Calculated properties

We ran DFT (PBE) on monoclinic NaFeO₂ [C2/m] (-1.5% (001) biaxial strain) and found that its lattice parameter along the a axis is 5.293 Å, its unit cell dimension b is 2.967 Å, its lattice constant c is 5.695 Å, its ρ_calc is 4.333 g cm⁻³, its ⟨dNN⟩ is 2.114 Å and its d_min(O–first shell) is 2.028 Å. Measurements on unstrained NaFeO2 (phase not stated) find a density of 4.05 g/cm³.
When Al [Cmcm] is calculated with DFT-LDA, the mean atomic volume is 17.0 Å³/atom. Experimentally, Al (Fm-3m) has a volume of 16.41 Å³/atom (diffraction).
When hexagonal Zr₉Nb [P6̄m2] (P = 10 GPa) is calculated with r2SCAN meta-GGA, the N(E) within ~0.2 eV of EF is 1.032 states/eV per atom.
We ran GW (G0W0@PBE) on rhombohedral GaAlAsSb [R3m] (+3% [11̄00]/[112̄0] shear strain) (remark: doubtful: the step to a band edge, which was taken from another method's bands, may not hold here) and found that its calculated Eg is 0.95 eV.
We ran WC on cubic perovskite SrNbO₃ [Pm3̄m] (+2.4% (001) biaxial strain) (remark: doubtful: the k-mesh, or the interpolation on it, may be too coarse) and found that its density of states at the Fermi energy is 0.262 states/eV per atom.
We ran DFT-LDA on 1T-PtSe₂ (P = 0.5 GPa) and found that its N(E) within ~0.2 eV of EF is 0.255 states/eV per atom.
When LiCd [Pm-3m] (at 1 GPa) is calculated with DFT (PBEsol), the N(E) within ~0.2 eV of EF is 0.329 states/eV per atom and the mean Fermi velocity ⟨vF⟩ is 11.29 10⁵ m/s.
When monoclinic CoNi₃B₂ [C2] ((100)-plane biaxial strain: -3.6%, cell clamped out of plane) is calculated with DFT (PBE), the N(E) within ~0.4 eV of EF is 0.753 states/eV per atom, the highest spin magnetic moment among all atomic sites is 0.000 Bohr magnetons and the mean in-plane stress σ∥ (positive = tensile) is -26.18 GPa.
When orthorhombic ordered Hf₀.₅Zr₀.₅S₂ [Pmmn] is calculated with DFT (PBE), the ρ_calc is 5.338 g cm⁻³, the ⟨dNN⟩ is 2.541 Å, the lattice parameter along the a axis is 4.393 Å, the unit cell dimension b is 4.397 Å, the lattice constant c is 12.82 Å and the ⟨dNN⟩ (S site, 2-fold coordination) is 2.541 Å.
We ran DFT-LDA on rhombohedral Sc₂GaAlO₆ [R3] and found that its enthalpy of formation is -3.37 eV atom⁻¹.
We ran rVV10 on trigonal WTaS₄ [P3̄m1] and found that its calculated Eg is 0.00 eV.
We ran DFT-LDA on a freestanding sheet of MoTe₂ (uniaxial strain εyy = -1%, y in-plane and ⊥ shortest lattice vector) (remark: doubtful) and found that its N(E) within ~0.2 eV of EF is 0.182 states/eV per atom.
We ran DFT (PBE) on trigonal ordered MoSe₀.₂₅Te₁.₇₅ [P3m1] ((0001)-plane biaxial strain: +1.5%, cell clamped out of plane) (remark: doubtful: the gap is so narrow that the bands may be inverted) and found that its average electron effective mass is 0.77 m_e.
When rhombohedral Li₃VNi₃O₈ [R3̄m] is calculated with DFT (PBEsol), the net magnetic moment μ is 0.27 Bohr magnetons per atom.
We ran DFT (PBE) on lonsdaleite Ge (-1% (0001) biaxial strain) and found that its lattice parameter along the a axis is 4.024 Å, its lattice constant c is 6.717 Å, its ρ_calc is 5.123 g cm⁻³, its ⟨dNN⟩ is 2.475 Å, its d_min(Ge–first shell) is 2.475 Å and its maximum distance from Ge to its first-shell neighbors is 2.503 Å. As measured, Ge (P63/mmc) has a = 3.986, c = 6.577 Å (nanostructure, synchrotron X-ray diffraction). As measured, unstrained Ge (diamond cubic, Fd-3m) has a density of 5.323 g/cm³ (293 K).
When rutile TiO₂ (-1.2% (001) biaxial strain) is calculated with DFT (PBEsol), the lowest Γ-point phonon frequency excluding acoustic modes (imaginary reported as negative) is 86.97 cm-1, the one-third of the trace of the high-frequency dielectric tensor is 8.019 and the long-wavelength index of refraction (isotropic average) is 2.832. When unstrained TiO2 (P42/mnm) is measured, the electronic permittivity is 6.34 (average over crystal directions). When unstrained TiO2 (rutile, P42/mnm) is measured, the refractive index is 2.72 (average).